Computed values

Ru4PdSi5 [P4/mmm], (101) surface, 11.4 Å film by r²SCAN -> workfunction 4.8 eV
chalcopyrite AGSe by r2SCANh -> calculated energy gap 1.4 eV [experiment: band gap = 1.8 eV (powder, optical band gap)]
AuAl [Cmcm], Ga substituting for Al, 1 in 12 by vdW-DF-C09 -> density of states within about 0.4 eV of the Fermi energy 0.255 states/eV per atom
Tl2PdBr4 [P4/mmm, #123], neutral Pd-site vacancy, 28-atom host supercell, chemical potentials taken from the elemental phases by r²SCAN -> E_form 2.6 eV
Ge2Si5C [Cm, #8] by GGA-PBEsol -> density of states within about 0.2 eV of the Fermi energy 0.080 states/eV per atom
Ba2Pd6SiP [R-3m, #166] by BLYP -> density of states within about 0.4 eV of the Fermi energy 0.352 states/eV per atom
scandium monogermanide (001) [I41/amd, #141], slab thickness = 10.0 Å by HISS -> workfunction 2.8 eV
YFBr2, neutral F-site vacancy in a sheet, 36 atoms per supercell by GGA-PBEsol -> electron affinity 3.7 eV
MgZrNb2O8 [P2, #3], neutral O-site vacancy (site 3 of 4), 48-atom host supercell, chemical potentials taken from the elemental phases by SevenNet-0 (machine-learned potential) -> E_form 4.9 eV
SrRh2SiAs [I4mm, #107], neutral H interstitial, 25 atoms per supercell by HSE -> density of states within about 0.4 eV of the Fermi energy 0.363 states/eV per atom
BiAlO3 [P4mm], Cd substituting for Al, 1 in 8 by DFT-LDA (remark: doubtful: it includes the strain energy of another functional's geometry) -> substitution energy E_sub 7.2 eV
PdNiSb (110) [F-43m, #216], slab thickness = 8.3 Å by HISS (remark: doubtful: it includes the strain energy of another functional's geometry) -> surface energy per unit area 1.2 J/m^2
Fr4AuBr3 [Cmmm, #65], neutral Br-site vacancy (site 2 of 2), 32-atom host supercell, chemical potentials taken from the elemental phases by GGA-PBEsol -> E_form 3.9 eV
Pb3SnSe2Te2 [P1, #1], Bi replacing Te (next to 4 Pb and 2 Sn), 1-in-8 replacement by HSE -> calculated maximum bandgap in the neighbourhood of the Fermi energy 0.353 eV, calculated electronic gap between occupied and empty levels 0.000 eV
CaAu2In2 [P-1, #2], Cd replacing In (5-fold site), 1-in-12 replacement by r²SCAN -> length of lattice vector a 4.819 Å, lattice parameter b 5.358 Å, unit-cell edge length c 9.364 Å, ⟨d_NN⟩ (dopant site, 5-fold coordination) 2.857 Å, per-atom volume change ΔV/V_0 -0.450 %
Ru2CuAl3 (010) [Cmmm, #65], slab thickness = 12.5 Å by r²SCAN -> mean nearest-neighbour distance 2.524 Å, separation of the film's two opposite outermost atomic planes 10.77 Å, shortest interatomic distance 2.451 Å
Ba2IrNiZn6 (11-20) [R-3m, #166], slab thickness = 13.2 Å by r2SCAN+rVV10 -> density of states within about 0.2 eV of the Fermi energy 0.401 states/eV per atom
SrTlO2Br [P21/m, #11] by r²SCAN -> V/N 25 Å³/atom
NaAlP2Se6 [C2, #5], sheet, 3 layers thick by r2SCAN+rVV10 -> cleavage energy 0.3 J/m^2
Mn2Cr3GaS8 [R-3m, #166], Cu replacing Mn, 1-in-4 replacement by r2SCAN+rVV10 (remark: doubtful: the moment doesn't fit the electron count, so bands are partly filled on this k-mesh) -> total magnetization of the cell 3.22 μB, largest single-site spin moment (m_max) 4.176 μB
ZrTaN3 [Pnma, #62] by GGA-PBEsol -> minimum optical phonon frequency ω_min at the Γ point (imaginary modes negative) 73.77 cm^-1
Heusler NbCo2Al [Fm-3m, #225], Mg replacing Co, 6.25% Mg-doped by r²SCAN -> density of states within about 0.4 eV of the Fermi energy 0.230 states/eV per atom, spin polarisation near the Fermi level 71.17 %, total magnetization of the cell 15 μB, largest single-site spin moment (m_max) 1.292 μB
Sr2CoVO6 [Fm-3m, #225] by r²SCAN -> formation energy from the elements -2.6 eV per atom
1T-TiSe2 [P-3m1], Mg substituting for Ti, 1 in 9 by r2SCAN+D3(BJ) -> length of lattice vector a 3.559 Å, unit-cell edge length c 5.966 Å, ⟨d_NN⟩ (dopant site, 6-fold coordination) 2.649 Å, per-atom volume change ΔV/V_0 0.073 %
Li2PtBr6 [P-31m, #162] by rVV10 -> bulk modulus B 17 GPa
Sr2NiCuP2 [P-6m2], (11-20) surface, 4.0 Å film by HSE (remark: doubtful) -> calculated lowest direct bandgap 0.721 eV
VPtSe4, Nb replacing vanadium in a sheet, 1-in-6 replacement by GGA-PBEsol -> substitution energy E_sub -0.3 eV
PtNi3 (100) [I4/mmm, #139], slab thickness = 5.4 Å by HSE (remark: doubtful: it includes the strain energy of another functional's geometry) -> surface energy per unit area 1.6 J/m^2
IrRh4Al5 [P4/mmm, #123], neutral Al-site vacancy (site 3 of 3), 40-atom host supercell, chemical potentials taken from the elemental phases by r2SCAN+SOC (remark: doubtful: it includes the strain energy of another functional's geometry) -> E_form 2.4 eV
NiCu2Al (100) [I-4m2, #119], slab thickness = 3.6 Å by DFT-LDA -> surface energy per unit area 2.4 J/m^2
CaAl2Se4 (100) [I422, #97], slab thickness = 3.7 Å by HISS (remark: doubtful: it includes the strain energy of another functional's geometry) -> surface energy per unit area 0.2 J/m^2
Cu3Sn [P63/mmc], Pt substituting for Sn, 1 in 6 by r²SCAN -> length of lattice vector a 5.441 Å, unit-cell edge length c 4.293 Å, ⟨d_NN⟩ (dopant site, 12-fold coordination) 2.662 Å, per-atom volume change ΔV/V_0 -2.001 %